{"formula": "Rb₃B₃O₇", "sg": "P-1", "xc": "HSE06", "calculated VBM–CBM gap [eV]": 4.53}
{"formula": "SrMnSiO₅", "sg": "P-1", "xc": "r2SCAN", "energy of the lowest non-ferromagnetic order relative to the ferromagnetic state [meV per magnetic atom]": -35}
{"formula": "Ni₆GeB₂", "sg": "Immm", "xc": "r2SCAN", "enthalpy of formation [eV per atom]": -0.24}
{"formula": "BaSi", "sg": "P2₁2₁2₁", "xc": "HSE06", "calculated lowest direct bandgap [eV]": 0.43, "bandgap calculated with spin–orbit coupling (SOC) [eV]": 0.35}
{"formula": "BaGe₄O₉", "sg": "P-6c2", "xc": "r2SCAN", "mean atomic volume [Å3/atom]": 14.2, "expt.": "BaGe4O9 (P3): volume 13.17 Å³/atom (diffraction)"}
{"formula": "Sb₃Se₂ (0001)", "sg": "R-3m", "xc": "r2SCAN", "r²SCAN adsorption energy E_ads of molecularly adsorbed H₂ [eV]": -0.11}
{"formula": "BiScO4", "sg": "P4/nbm", "xc": "HSE06+D3", "mean atomic volume [Å3/atom]": 11.3}
{"formula": "CdTi₅Nb₆O₂₆", "sg": "P2/m", "xc": "HSE06", "calculated lowest direct bandgap [eV]": 3.56}
{"formula": "ScSi", "sg": "Pnma", "xc": "r2SCAN", "G [GPa]": 78, "elastic modulus [GPa]": 189}
{"formula": "Ge11Ir5O32", "sg": "Pmm2", "xc": "r2SCAN", "G [GPa]": 122, "elastic modulus [GPa]": 317}
{"formula": "TlGa(SO₄)₂F₂", "sg": "P2₁/c", "xc": "r²SCAN+rVV10", "enthalpy of formation [eV per atom]": -1.67}
{"formula": "CaSO₃", "sg": "P2₁/c", "xc": "r2SCAN", "G [GPa]": 25, "elastic modulus [GPa]": 67}